Benchmark for Li2ZnGeS4 (Pna21)

Volume
- calculated, DFT-r2SCAN: 20.03 Å³/atom
- expt.: 19.90 Å³/atom (296 K, diffraction)